First-principles data

(100)-oriented orthorhombic HfGeO4 surface (space group Cmmm), 6.5 Å film by PBE0@PBE => theoretical smallest valence-to-conduction band gap at the same k-point 4.341 eV
(001)-oriented orthorhombic SnF2 surface, 8.2 Å film by HSEsol => theoretical smallest valence-to-conduction band gap at the same k-point 5.258 eV
(11-20)-oriented trigonal Y3C2I surface (space group P-3m1), 3.7 Å film by HSEsol => theoretical smallest valence-to-conduction band gap at the same k-point 0.373 eV
SiO2, (110) thin film, about 12 Å thick by PBE0@PBE => theoretical smallest valence-to-conduction band gap at the same k-point 6.667 eV
(11-20)-oriented rhombohedral SnGeSSe surface (space group R3m), 4.0 Å film by PBE0@PBE => theoretical smallest valence-to-conduction band gap at the same k-point 2.724 eV
tetragonal Al5P4As (space group I-4) by PBEsol => theoretical smallest valence-to-conduction band gap at the same k-point 1.811 eV
ScGaN2 (space group P3m1) by HSE06 => theoretical smallest valence-to-conduction band gap at the same k-point 3.431 eV
InGaAlP3 (space group Imm2), (010) surface, 4.0 Å film by r2SCAN => theoretical smallest valence-to-conduction band gap at the same k-point 1.995 eV
TiHfO4, (100) thin film, about 8 Å thick by PBE => theoretical smallest valence-to-conduction band gap at the same k-point 3.344 eV
(11-20)-oriented wurtzite SiC surface, 9.3 Å film, hydrogen-capped by PBE0@PBE => theoretical smallest valence-to-conduction band gap at the same k-point 4.496 eV [experiment: bulk SiC (3C, F-43m): smallest direct gap = 5.8 eV (X5v-X1c critical point transition, assigned with band calculation, reflectivity)]
(100)-oriented orthorhombic GeSc2SeTe3 surface (space group Imm2), 14.3 Å film by PBEsol => theoretical smallest valence-to-conduction band gap at the same k-point 0.456 eV
Bi3SbSeTe5 (space group Cm), (010) surface, 8.6 Å film by HSE06 => theoretical smallest valence-to-conduction band gap at the same k-point 0.910 eV
(110)-oriented tetragonal Ba2Te3 surface (space group I41md), 7.0 Å film by WC => theoretical smallest valence-to-conduction band gap at the same k-point 0.539 eV
(10-10)-oriented hexagonal Li3P surface, 14.6 Å film by PBE => theoretical smallest valence-to-conduction band gap at the same k-point 0.430 eV
(110)-oriented chalcopyrite CdGeAs2 surface, 6.3 Å film by revTPSS => theoretical smallest valence-to-conduction band gap at the same k-point 0.569 eV [experiment: bulk CdGeAs2 (I-42d): band gap = 0.53 eV]
(010)-oriented orthorhombic CaF2 surface (space group Pmc21), 12.5 Å film by PBE => theoretical smallest valence-to-conduction band gap at the same k-point 5.731 eV [experiment: bulk CaF2 (fluorite, Fm-3m): smallest direct gap = 11.7 eV (single crystal, Γ15-Γ1 interband transition, above exciton peak, reflection spectra)]
(110)-oriented monoclinic NbGaO4 surface (space group C2/m), 3.6 Å film by r2SCAN => theoretical smallest valence-to-conduction band gap at the same k-point 4.057 eV
monoclinic Hf3S5Se (space group Cm) by HSE06@PBE => theoretical smallest valence-to-conduction band gap at the same k-point 1.750 eV [experiment: Hf3S5Se (alloy, P-3m1): band gap = 1.73 eV (300 K, optical absorption edge)]
CdZn4Se5 (space group I-4m2), (100) surface, 4.0 Å film by PBE => theoretical smallest valence-to-conduction band gap at the same k-point 2.507 eV [experiment: Cd0.2Zn0.8Se (alloy, zincblende, F-43m): band gap = 2.37 eV (film, 300 K, spectroscopic ellipsometry)]
(11-20)-oriented AlN surface, 9.4 Å film by HSE06@PBE => theoretical smallest valence-to-conduction band gap at the same k-point 4.231 eV [experiment: bulk AlN (wurtzite, P63mc): band gap = 6.1 eV (0 K)]
(001)-oriented B1 SrO surface, 10.4 Å film by HSE06 => theoretical smallest valence-to-conduction band gap at the same k-point 3.369 eV [experiment: bulk SrO (NaCl structure, Fm-3m): smallest direct gap = 5.79 eV (2 K, at X)]
(110)-oriented rutile ZnF2 surface (space group P42/mnm), 13.6 Å film by PBE0@PBE => theoretical smallest valence-to-conduction band gap at the same k-point 6.458 eV [experiment: bulk ZnF2 (P42/mnm): band gap = 7.0 eV]
(11-20)-oriented rhombohedral Ga5PAs2Sb2 surface (space group R3m), 8.2 Å film by HSE03 => theoretical smallest valence-to-conduction band gap at the same k-point 1.709 eV
xenotime YPO4 (space group I41/amd), (110) surface, 12.2 Å film by r²SCAN+rVV10 => theoretical smallest valence-to-conduction band gap at the same k-point 5.442 eV [experiment: bulk YPO4 (I41/amd): optical gap = 8.55 eV (powder, 7 K, exciton peak in VUV luminescence excitation spectrum)]
rhombohedral BiSbTe2Se (space group R3m), ultrathin sheet, 3 layers by HSE06@PBE => theoretical smallest valence-to-conduction band gap at the same k-point 0.401 eV
(11-20)-oriented rhombohedral GaScMgO4 surface (space group R3m), 8.2 Å film by PBEsol (remark: doubtful: the cells may differ in a second way, such as a distortion that only some of them made, so their differences needn't come from the stated change) => theoretical smallest valence-to-conduction band gap at the same k-point 3.046 eV
(110)-oriented ZnTe surface, 4.3 Å film by HSE06 => theoretical smallest valence-to-conduction band gap at the same k-point 3.232 eV [experiment: bulk ZnTe (F-43m): band gap = 2.39 eV (2 K)]
AlGaO3 (space group R-3), (0001) surface, 4.4 Å film by PBEsol => theoretical smallest valence-to-conduction band gap at the same k-point 2.827 eV [experiment: AlGaO3 (alloy, R-3c): band gap = 6.45 eV (film, XPS energy-loss onset)]
(110)-oriented zinc-blende SiGe surface, 9.9 Å film, hydrogen-capped by HSE06@PBE => theoretical smallest valence-to-conduction band gap at the same k-point 1.697 eV
(100)-oriented orthorhombic Li2GeO3 surface (space group Cmc21), 9.6 Å film by PBEsol => theoretical smallest valence-to-conduction band gap at the same k-point 3.797 eV [experiment: bulk Li2GeO3 (Cmc21): optical gap = 6.0 eV]
(010)-oriented monoclinic AlGa3P2As2 surface (space group Cm), 7.9 Å film by HSE06@PBE => theoretical smallest valence-to-conduction band gap at the same k-point 2.261 eV
(11-20)-oriented trigonal CdHgSTe surface (space group P3m1), 4.4 Å film by HSE06 => theoretical smallest valence-to-conduction band gap at the same k-point 2.658 eV